Calculated properties

We ran HSE06+SOC on neutral interstitial oxygen in HfLi$_2$Cs$_2$Se$_4$ [C222, no. 21] (supercell of 36 atoms) and found that its theoretical widest DOS gap near the Fermi level E$_F$ is 3.502 eV and its theoretical energy separation between the highest filled and lowest empty states is 3.502 eV. We ran LC-ωPBE on a neutral ruthenium self-interstitial in RuK$_2$F$_2$Cl$_4$ [C2/m, no. 12] (supercell of 36 atoms) (remark: doubtful) and found that its theoretical widest DOS gap near the Fermi level E$_F$ is 5.423 eV. We ran HSE06 hybrid DFT on Ti substituting for Sn in BaLa2SnO6 [P21/c] (1 in 4) and found that its theoretical widest DOS gap near the Fermi level E$_F$ is 4.909 eV and its theoretical energy separation between the highest filled and lowest empty states is 4.909 eV. When a neutral aluminum-site vacancy in AlInY$_2$N$_4$ [Pm, no. 6] (supercell of 32 atoms) is calculated with HSE06 hybrid DFT, the theoretical widest DOS gap near the Fermi level E$_F$ is 1.183 eV, the theoretical energy separation between the highest filled and lowest empty states is 1.183 eV, the net spin magnetic moment per cell is 3 μB and the maximum atom-resolved spin moment is 0.688 μB. We ran DD-PBE0 on a tin dopant on a sulfur site (site 1 of 2) in scandium sesquisulfide [Fddd, no. 70] (sublattice concentration 1/24) (remark: doubtful: the moment doesn't fit the electron count, so bands are partly filled on this k-mesh) and found that its theoretical widest DOS gap near the Fermi level E$_F$ is 0.942 eV, its theoretical energy separation between the highest filled and lowest empty states is 0.000 eV, its net spin magnetic moment per cell is 1 μB and its maximum atom-resolved spin moment is 0.262 μB. Measurements on undoped Sc2S3 (Fddd) find a band gap of 2.8 eV. When a phosphorus dopant on an oxygen site (site 1 of 4) in Cd$_3$LiKO$_4$ [Cm, no. 8] (sublattice concentration 1/12) is calculated with HSE06 hybrid DFT, the theoretical widest DOS gap near the Fermi level E$_F$ is 1.224 eV, the theoretical energy separation between the highest filled and lowest empty states is 1.224 eV, the net spin magnetic moment per cell is 1 μB and the maximum atom-resolved spin moment is 0.464 μB. We ran PBE0 on a neutral selenium-site vacancy (site 1 of 2) in Ba$_3$SSe$_2$ [C2/c, no. 15] (supercell of 36 atoms) (remark: doubtful: a hybrid seldom loses a moment, so this one has probably kept a false state from its start) and found that its theoretical widest DOS gap near the Fermi level E$_F$ is 2.792 eV, its net spin magnetic moment per cell is 0.000 μB and its maximum atom-resolved spin moment is 0.000 μB. When an antimony dopant on a phosphorus site (site 2 of 3) in Al$_5$P$_3$As$_2$ [Cm, no. 8] (sublattice concentration 1/15) is calculated with DD-RSH-CAM+SOC, the theoretical widest DOS gap near the Fermi level E$_F$ is 2.098 eV and the theoretical energy separation between the highest filled and lowest empty states is 2.098 eV. We ran HISS on InGa6P3As4 [P1] and found that its theoretical widest DOS gap near the Fermi level E$_F$ is 1.963 eV and its theoretical energy separation between the highest filled and lowest empty states is 1.963 eV. We ran HSE06 hybrid DFT on a neutral magnesium-site vacancy (site 3 of 3) in SnMg$_3$SrN$_4$ [Cm, no. 8] (supercell of 27 atoms) (remark: doubtful) and found that its theoretical widest DOS gap near the Fermi level E$_F$ is 0.510 eV. We ran r2SCAN meta-GGA on a nickel dopant on a copper site in sulvanite-type copper vanadium telluride [P-43m, no. 215] (sublattice concentration 1/12) (remark: doubtful: the moment doesn't fit the electron count, so bands are partly filled on this k-mesh) and found that its theoretical widest DOS gap near the Fermi level E$_F$ is 0.524 eV and its theoretical energy separation between the highest filled and lowest empty states is 0.000 eV. When a hydrogen dopant on an oxygen site (4-fold site) in pyrochlore indium digermanate (sublattice concentration 1/28) is calculated with HSE06 hybrid DFT, the theoretical widest DOS gap near the Fermi level E$_F$ is 3.391 eV and the theoretical energy separation between the highest filled and lowest empty states is 0.000 eV. In experiments on undoped In2Ge2O7 (C2/m), the band gap is 4.43 eV. When a cadmium dopant on a zinc site in ZnCu$_2$O$_4$ [I4$_1$/amd, no. 141] (sublattice concentration 1/4) is calculated with GW (G0W0 from r²SCAN) (remark: not the ground state; doubtful), the theoretical widest DOS gap near the Fermi level E$_F$ is 1.256 eV and the theoretical energy separation between the highest filled and lowest empty states is 1.256 eV. We ran BEEF-vdW on KNbO3 [P4mm] and found that its theoretical widest DOS gap near the Fermi level E$_F$ is 1.663 eV and its theoretical energy separation between the highest filled and lowest empty states is 1.663 eV. When a neutral vacancy (site 5 of 7) in elemental silicon [P222$_1$, no. 17] (supercell of 72 atoms) is calculated with HISS, the theoretical widest DOS gap near the Fermi level E$_F$ is 1.215 eV and the theoretical energy separation between the highest filled and lowest empty states is 1.215 eV. Measurements on undoped Si (cubic, Fd-3m) find a band gap of 1.12 eV (298 K). We ran DD-r²SCANH on M-yttrium orthotantalate and found that its theoretical widest DOS gap near the Fermi level E$_F$ is 6.321 eV and its theoretical energy separation between the highest filled and lowest empty states is 6.321 eV. When it is measured, the band gap is 5.0 eV (transmittance). We ran HSE06 hybrid DFT on Sn substituting for S in chalcopyrite AgAlS2 [I-42d] (12.5% Sn) and found that its theoretical widest DOS gap near the Fermi level E$_F$ is 1.345 eV and its theoretical energy separation between the highest filled and lowest empty states is 1.345 eV. In experiments on AgAlS2 (I-42d), the band gap is 3.19 eV (the energy of the direct band-edge exciton, at 300 K, by thermoreflectance spectroscopy, on a single crystal). When Sc$_7$YN$_8$ [P4/mmm, no. 123] is calculated with r2SCAN meta-GGA, the theoretical widest DOS gap near the Fermi level E$_F$ is 0.271 eV and the theoretical energy separation between the highest filled and lowest empty states is 0.271 eV. We ran r2SCAN meta-GGA on Nb$_2$Si$_{25}$C$_{27}$ [Imm2, no. 44] (two dopants in close proximity) and found that its theoretical widest DOS gap near the Fermi level E$_F$ is 1.404 eV and its theoretical energy separation between the highest filled and lowest empty states is 0.067 eV. We ran GW (G0W0 from r²SCAN) on wurtzite zinc(II) sulfide [P6$_3$mc, no. 186] and found that its theoretical widest DOS gap near the Fermi level E$_F$ is 3.576 eV and its theoretical energy separation between the highest filled and lowest empty states is 3.576 eV. In experiments on it, the band gap is 3.91 eV (2H, 2 K, gap at Gamma). We ran DD-PBE0 on 3R-CuScO$_2$ and found that its theoretical widest DOS gap near the Fermi level E$_F$ is 3.743 eV and its theoretical energy separation between the highest filled and lowest empty states is 3.743 eV. In the lab, it shows an optical gap of 3.88 eV (3-layer polytype, powder, UV-vis absorption spectra). We ran DFT (PBEsol) on a germanium dopant on a gallium site (site 2 of 2) in Al$_3$Ga$_2$BN$_6$ [R3, no. 146] (sublattice concentration 1/8) and found that its theoretical widest DOS gap near the Fermi level E$_F$ is 2.805 eV and its theoretical energy separation between the highest filled and lowest empty states is 0.000 eV. When tin(IV) sulfide [I-42d, no. 122] is calculated with evGW@r²SCAN, the theoretical widest DOS gap near the Fermi level E$_F$ is 3.672 eV and the theoretical energy separation between the highest filled and lowest empty states is 3.672 eV. Experimentally, SnS2 (CdI2 type, P-3m1) has a band gap of 2.22 eV (single crystal, 300 K, indirect, allowed transitions, optical absorption). We ran HSE06 hybrid DFT on a neutral I vacancy (next to 6 Cs) in Cs3MnI5 [I4/mcm] (36-atom cell) and found that its theoretical widest DOS gap near the Fermi level E$_F$ is 4.059 eV, its net spin magnetic moment per cell is 21 μB and its maximum atom-resolved spin moment is 4.528 μB. We ran HSE06 hybrid DFT on a neutral Ge vacancy (site 2 of 2) in Ge4Sb2Te7 [R-3m] (52-atom cell) and found that its theoretical widest DOS gap near the Fermi level E$_F$ is 0.568 eV and its theoretical energy separation between the highest filled and lowest empty states is 0.000 eV. We ran HSE06 hybrid DFT on a chlorine dopant on a sulfur site (site 2 of 3) in InBiAg$_2$S$_4$ [Pmn2$_1$, no. 31] (6.25% Cl doping) and found that its theoretical widest DOS gap near the Fermi level E$_F$ is 1.032 eV and its theoretical energy separation between the highest filled and lowest empty states is 0.000 eV. When Sb substituting for Te in Sr2OTe [Cmcm] (1 in 8) is calculated with HSE06 hybrid DFT, the theoretical widest DOS gap near the Fermi level E$_F$ is 0.914 eV, the theoretical energy separation between the highest filled and lowest empty states is 0.878 eV, the net spin magnetic moment per cell is 1 μB and the maximum atom-resolved spin moment is 0.547 μB. When a gadolinium dopant on an indium site in indium(III) antimonide (sublattice concentration 1/16) is calculated with HISS, the theoretical widest DOS gap near the Fermi level E$_F$ is 0.918 eV, the theoretical energy separation between the highest filled and lowest empty states is 0.918 eV, the net spin magnetic moment per cell is 7 μB and the maximum atom-resolved spin moment is 7.119 μB. When undoped InSb (cubic, F-43m) is measured, the band gap is 0.18 eV (300 K). We ran SOGGA on a rhodium dopant on a zinc site in chalcopyrite ZGP (10% Rh doping) and found that its theoretical widest DOS gap near the Fermi level E$_F$ is 0.396 eV and its theoretical energy separation between the highest filled and lowest empty states is 0.000 eV. As measured, undoped ZnGeP2 (chalcopyrite, I-42d) has a band gap of 2.2 eV (0 K, direct). We ran LDA+U on Fe substituting for Se (site 1 of 2) in beta-SeO2 [Pmc21] (12.5% Fe) (remark: doubtful) and found that its theoretical widest DOS gap near the Fermi level E$_F$ is 0.977 eV. We ran DFT (PBEsol) on a strontium dopant on a barium site in double perovskite ReZnBa$_2$O$_6$ (sublattice concentration 1/8) (remark: doubtful: the moment doesn't fit the electron count, so bands are partly filled on this k-mesh) and found that its theoretical widest DOS gap near the Fermi level E$_F$ is 1.933 eV and its theoretical energy separation between the highest filled and lowest empty states is 0.000 eV. When AlPd$_2$Ti$_2$Sb [I-42d, no. 122] is calculated with HSE06 hybrid DFT, the theoretical widest DOS gap near the Fermi level E$_F$ is 0.876 eV and the theoretical energy separation between the highest filled and lowest empty states is 0.876 eV.